First-principles data

| compound | space group | system | theory | cell volume per atom [Å³ per atom] | measured |
|---|---|---|---|---|---|
| Ge3Si4C3 | Cm | at 12 GPa | PET-OMAD-S (machine-learned potential) | 13 | - |
| HgCd2Mg3Se6 | P3m1 | - | PET-OMat-S (machine-learned potential) | 29 | - |
| Ag7Cu | Fm-3m | - | DFT (PBEsol) | 16 | - |
| B2 RuTi | - | - | DFT (PBEsol) | 14 | volume = 14.47 Å³/atom (diffraction) |
| Al4Hf2Y | I4/mmm | +1.6% biaxial strain in the (001) plane | DFT (r2SCAN) | 20 | - |
| C10Br22 | P-1 | -0.8% biaxial strain in the (100) plane | rVV10 | 24 | - |
| Ag8Ge | I4/mmm | - | r2SCAN+rVV10+SOC | 17 | - |
| CdHg2STe2 | I-4m2 | - | DFT (r2SCAN) | 32 | - |
| Ca4SbBr5 | C2/m | +1.5% uniaxial strain along [010] | PET-OMat-S (machine-learned potential) | 35 | - |
| α-tungsten carbide | - | +1.5% biaxial strain in the (11-20) plane | HSEsol | 10 | unstrained WC (P-6m2): volume = 10.38 Å³/atom (300 K, diffraction) |
| Sn5S6Te4 | P3m1 | -1.6% biaxial strain in the (0001) plane | rev-vdW-DF2 | 26 | - |
| Hf3NiCoSi4 | Cm | - | DFT (PBEsol) | 15 | - |
| Pb7SnSe4Te4 | Pm | -1.6% biaxial strain in the (010) plane | rev-vdW-DF2 | 31 | - |
| C10H7F2N3O | P-1 | at 0.5 GPa | r2SCAN+rVV10 | 9 | C10H7F2N3O (P-1) at ambient pressure: volume = 10.66 Å³/atom (294 K, diffraction) |
| IrMn3 | I4/mmm | +2.4% biaxial strain in the (001) plane | MACE-MPA-0 (machine-learned potential) | 13 | - |
| ZrSnSe2Te2 | P2/m | - | rev-vdW-DF2 | 30 | - |